DFT results

| Crystal | Space group | Case | expt. | Functional | Remark | ω_max(Γ) [cm-1] |
|---|---|---|---|---|---|---|
| orthorhombic silicon(IV) selenide | - | +0.75% biaxial strain parallel to (001) | unstrained SiSe2 (bulk chain structure of edge-sharing tetrahedra, Ibam): highest zone-centre phonon 515 cm⁻¹ (Raman) | r²SCAN+D3(BJ) | without LO-TO splitting | 508 |
| RhCoAl2 | P4/mmm | -0.75% uniaxial strain along [100] | - | PBE | without LO-TO splitting | 372 |